Simulation summary

compound  symmetry  theory  volume [Å³/atom]  experiment
La8As5S3  R-3m  r²SCAN  28.2  -
RbDyO2  R-3m  PET-OMat-S (machine-learned potential)  17.5  volume 16.96 Å³/atom (diffraction)
Pb2SO4F2  C2/c  HSE06  14.8  volume 14.53 Å³/atom (diffraction)
La3Y5Bi4As2Te2  Cm  r²SCAN  31.2  -
V4Ru4Ni5  I4/m  r²SCAN  12.3  -
BaYb2NiO5  Immm  SevenNet-l3i5 (machine-learned potential)  13.0  volume 13.11 Å³/atom (diffraction)
Ni2Si (dinickel silicide)  I4/mmm  HSE06  12.0  Ni2Si (P63/mmc): volume 10.22 Å³/atom (diffraction)
CaLa4Zn5  P4/mmm  r²SCAN+rVV10  25.7  -
ScAg8  I4/mmm  BLYP  19.4  -
LuWN3  R3c  TM  12.1  -
MgZn2SSe2  Cm  SevenNet-l3i5 (machine-learned potential)  23.5  -
Fe8GaSn5Ge2  I4/mmm  MACE-MPA-0 (machine-learned potential)  14.8  -
WPt2Ni  I4/mmm  PBEsol  13.9  -
ordered Ti3Mo0.5W0.5Fe2  I4/mmm  MACE-MPA-0 (machine-learned potential)  14.1  -
BaInBi  P3m1  PET-MAD-S 1.6 (machine-learned potential)  37.6  -
TiVO4  P2_1/m  PBEsol  15.9  -